Calculated properties

Calculations on hcp Cu [P63/mmc, No. 194] with EAM (force field) yield a Hill-averaged shear modulus GH of 45.04 GPa, a Young's modulus (Voigt–Reuss–Hill average) of 122.3 GPa, a stiffness matrix element C11 of 221.5 GPa, a stiffness matrix element C12 of 127.5 GPa, a stiffness matrix element C13 of 80.78 GPa and a stiffness matrix element C33 of 264.9 GPa. Measurements on Cu (Fm-3m) find a shear modulus of 48.3 GPa (293 K, 99.9% purity) and a Young's modulus of 120 GPa (293 K, soft).
Calculations on Ag2CuSn [P21/m, No. 11] with PET-OMAD-S (machine-learned potential) yield a V/N of 16.7 A^3/atom.
Calculations on RuCu2Al6 [I4/mmm, No. 139] (biaxial ε∥ = -1.5%, (001) plane) with GGA-PBEsol yield an a-axis lattice constant of 3.998 Å, a lattice constant c of 17.84 Å, a ρ_calc of 4.543 g/cm3, a nearest-neighbor distance averaged over all atoms of 2.483 Å, a d_min(Ru–first shell) of 2.497 Å and a d_max from Ru to its first coordination shell of 2.497 Å.
Calculations on Pb3S2Te [I4/mmm] with DFT-LDA yield a formation enthalpy of -0.47 eV per atom.
With r2SCAN meta-GGA, we obtain for NbCu5 [P6322, No. 182] a V/N of 12.7 A^3/atom.
With LDA+U, we obtain for alpha-FeSO4 [Cmcm, No. 63] (-1.2% [100] uniaxial strain) a magnetic moment per atom of 0.67 μ_B/atom.
With r2SCAN meta-GGA, we obtain for YGa3 [Pm-3m, No. 221] (remark: without LO-TO splitting) a highest-frequency Γ mode without LO–TO splitting of 212 1/cm.
With GGA-PBE, we obtain for ordered SnS0.5Te0.5 [P4/mmm, No. 123] (at 2 GPa) an a-axis lattice constant of 4.288 Å, a lattice constant c of 6.100 Å, a ρ_calc of 5.879 g/cm3, a nearest-neighbor distance averaged over all atoms of 3.032 Å, a d_min(S–first shell) of 3.032 Å and a d_max from S to its first coordination shell of 3.050 Å.
Calculations on ordered PbSe0.5Te0.5 [C2/m, No. 12] (atomic ordering with C2/m symmetry) with GGA-PBE yield a V/N of 33.0 A^3/atom.
Calculations on KYSn2O6 [P4/mmm, No. 123] with HSE06@PBE yield a calculated minimum direct energy gap of 4.075 eV.
With DFT-LDA, we obtain for a 2D form of ordered Hf0.5Zr0.5S2 (under an in-plane biaxial strain of -1%) (remark: doubtful) an electron effective mass m* of 0.40 m0.
With vdW-DF-cx, we obtain for HgLi3 [I4/mmm, No. 139] a formation enthalpy of -0.33 eV per atom.
Calculations on CuPt-ordered In0.5Ga0.5Sb (-1% [0001] uniaxial strain) with PBE+D3(BJ) yield a calculated VBM–CBM gap of 0.00 eV. Measurements on unstrained In0.5Ga0.5Sb (alloy, F-43m) find a band gap of 0.34 eV.
With PBE+U, we obtain for GdPdPb [P63/mmc] an a-axis lattice constant of 4.824 Å and a lattice constant c of 14.27 Å.
Calculations on wurtzite ZnO (+3% shear deformation between [11-20] and [0001]) with DFT-LDA yield a nearest-neighbor distance averaged over all atoms of 1.950 Å, a d_min(Zn–first shell) of 1.950 Å and a d_max from Zn to its first coordination shell of 1.956 Å.
With MACE-MPA-0 (machine-learned potential), we obtain for SrPb [Cmcm] (+1% uniaxial strain along [100]) a strain-induced change in total energy of 0.524 meV atom⁻¹ and a stress along the uniaxial loading direction (positive for tension) of 0.456 GPa.
With GGA-PBE, we obtain for rutile TaO2 [P42/mnm, No. 136] a formation enthalpy of -2.56 eV per atom.
With GGA-PBE, we obtain for LaRu2Si2 [I4/mmm, No. 139] a D(E) averaged from about 0.2 eV below to about 0.2 eV above EF of 0.448 states/eV per atom, a directionally averaged bare plasma frequency of 4.125 eV, a basal-plane Drude plasma energy ħω_p of 3.296 eV, an intraband plasma energy for polarisation parallel to the c axis of 5.414 eV, a ρ × λ (directional average) of 16.17 10⁻¹⁶ Ω m² and a ρλ perpendicular to the c-axis of 24.57 10⁻¹⁶ Ω m².
With GGA-PBE, we obtain for WVO4 [Cmmm] (spins alternating (001) planes) a ρ_calc of 7.659 g/cm3 and a nearest-neighbor distance averaged over all atoms of 1.962 Å.
With HSE06@PBE, we obtain for ZrBr4 [P2/c, No. 13] a calculated minimum direct energy gap of 4.187 eV.
With GGA-PBEsol, we obtain for V2O2Se [I41md, No. 109] (at 1.5 GPa) an a-axis lattice constant of 5.581 Å, a lattice constant c of 8.905 Å, a ρ_calc of 5.097 g/cm3, a nearest-neighbor distance averaged over all atoms of 1.977 Å, a d_min(V–first shell) of 1.872 Å and a d_max from V to its first coordination shell of 1.888 Å.
Calculations on PtCu3Sn4 [P2/m] (+2% biaxial strain in the (010) plane, other dimensions held) with DFT-LDA yield a D(E) averaged from about 0.2 eV below to about 0.2 eV above EF of 0.347 states/eV per atom, a strain-induced change in total energy of 10.70 meV atom⁻¹ and an average in-plane stress (σxx + σyy)/2 (tensile > 0) of 4.340 GPa.
With HSE06 hybrid DFT, we obtain for laurite (RuS2) a calculated minimum direct energy gap of 2.035 eV. Measurements on RuS2 (Pa-3) find a smallest direct gap of 1.85 eV.
Calculations on 2H-Si0.5Ge0.5 (+1.2% [11-20] uniaxial strain) with GW (G0W0 from LDA) yield a calculated VBM–CBM gap of 0.60 eV. As measured, Si0.5Ge0.5 (alloy, amorphous) has an optical gap of 1.43 eV (film, hydrogenated a-Si,Ge:H, about 50 at.% Ge, magnetron sputtered, Tauc plot).
With MACE-MPA-0 (machine-learned potential), we obtain for MnFePd3Ni3 [Amm2] (+1.5% uniaxial strain along [010], other dimensions held) a strain-induced change in total energy of 2.135 meV atom⁻¹ and a stress along the uniaxial loading direction (positive for tension) of 3.391 GPa.
With PBE+D3, we obtain for BiSbSeTe2 [C2/m, No. 12] (C2/m chemical order, 67% hetero-pairs) a V/N of 32.3 A^3/atom.
With GGA-PBEsol, we obtain for RhAl7 [Pmmm] a ρ_calc of 3.979 g/cm3, a nearest-neighbor distance averaged over all atoms of 2.684 Å, an a-axis lattice constant of 2.863 Å, a unit cell dimension b of 3.830 Å, a lattice constant c of 11.10 Å and a mean distance between the rhodium site and the 12 closest atoms of 2.729 Å.
Calculations on Sr2HfSnO6 [I4/m, No. 87] with AM05 yield a V/N of 13.4 A^3/atom.
Calculations on Ni [Im-3m] with DFT-LDA yield a D(E) averaged from about 0.2 eV below to about 0.2 eV above EF of 1.845 states/eV per atom, a ⟨vF⟩ of 2.609 10⁵ m/s, a spin polarisation of the electronic states near the Fermi level of -39.81 % and a max. atomic spin moment ms of 0.409 μB. In the lab, Ni (Fm-3m) shows an ordered moment of 0.62 μB (for Ni, neutron scattering).
With PET-OMAD-S+D3(BJ) (machine-learned potential), we obtain for InN [F-43m] a polycrystalline transverse sound velocity of 2.695 km/s and an elastic Debye temperature θD of 363.1 K. When InN (wurtzite, P63mc) is measured, the Debye temperature is 660 K (calorimetric, calorimetry).
Calculations on NaFeBr4 [P4/mmm, No. 123] with SevenNet-l3i5 (machine-learned potential) yield a V/N of 32.7 A^3/atom.
With GGA-PBEsol, we obtain for In2NP [P3m1] (+0.8% biaxial strain in the (10-10) plane) a D(E) averaged from about 0.2 eV below to about 0.2 eV above EF of 0.131 states/eV per atom, a strain-induced change in total energy of 1.101 meV atom⁻¹ and an average in-plane stress (σxx + σyy)/2 (tensile > 0) of 1.146 GPa.